Simulation summary

formula	symmetry	system	lab value	functional	result
Ag4HgGe2S7	Cc	-	a = 17.455, b = 6.809, c = 10.534 Å (on the paper's own axes)	r2SCAN	lattice constant a 17.63 Å; lattice constant b 6.815 Å; lattice constant c 10.59 Å; β of the conventional cell 92.82 °
A15 Mo<sub>3</sub>Ge	-	Al<sub>Mo</sub>, sublattice concentration 1/24	-	PBEsol	lattice constant a 4.904 Å; mean distance from the doped site to its 14 nearest neighbours 2.846 Å; change in volume per atom 0.038 %
ScIrCoGa	F-43m	Nb substituting for Sc, 1 in 8	-	r2SCAN	lattice constant a 6.121 Å; mean distance from the doped site to its 8 nearest neighbours 2.605 Å; change in volume per atom 1.538 %
Hf4Co7Ge6	Im-3m	Ni substituting for Co (6-fold site), 7.14% Ni	-	r2SCAN	lattice constant a 7.791 Å; mean distance from the doped site to its 6 nearest neighbours 2.500 Å; change in volume per atom 0.438 %
Cd<sub>2</sub>HgSe<sub>2</sub>Te	P3m1	S<sub>Te</sub>, sublattice concentration 1/4	-	r2SCAN	lattice constant a 4.406 Å; lattice constant c 10.77 Å; mean distance from the doped site to its 4 nearest neighbours 2.584 Å; change in volume per atom -2.708 %
Ca2RhPt3Si4	C222	-	-	r2SCAN	lattice constant a 5.798 Å; lattice constant b 5.802 Å; lattice constant c 10.13 Å
Zr-Rh-Bi compound Zr<sub>6</sub>RhBi<sub>2</sub>	P-62m	-	-	r2SCAN	lattice constant a 7.980 Å; lattice constant c 3.682 Å
orthorhombic MnAl<sub>6</sub>	-	Ni<sub>Al</sub> (site 1 of 3), sublattice concentration 1/24	-	r2SCAN	lattice constant a 7.464 Å; lattice constant b 6.388 Å; lattice constant c 8.664 Å; mean distance from the doped site to its 11 nearest neighbours 2.629 Å; change in volume per atom -1.283 %
K<sub>2</sub>InBiCl<sub>6</sub> (potassium indium bismuth chloride)	R3	-	-	r2SCAN	lattice constant a 7.718 Å; lattice constant c 19.80 Å
Mg<sub>4</sub>Pt<sub>2</sub>GaSi (magnesium platinum gallium silicide)	P-6m2	-	-	r2SCAN	lattice constant a 4.313 Å; lattice constant c 8.575 Å; density 7.034 g/cm³; mean distance to the nearest neighbour 2.657 Å; shortest distance between two atoms 2.490 Å
Nb-Cu-Al compound Nb<sub>2</sub>CuAl<sub>3</sub>	P6<sub>3</sub>/mmc	Pd<sub>Cu</sub>, doped with 25% palladium	-	r2SCAN	lattice constant a 5.148 Å; lattice constant c 7.959 Å; mean distance from the doped site to its 6 nearest neighbours 2.519 Å; change in volume per atom 0.902 %
Hf<sub>3</sub>S<sub>4</sub>Te<sub>2</sub>	P3m1	-	-	r²SCAN+D3(BJ)	lattice constant a 3.730 Å; lattice constant c 18.68 Å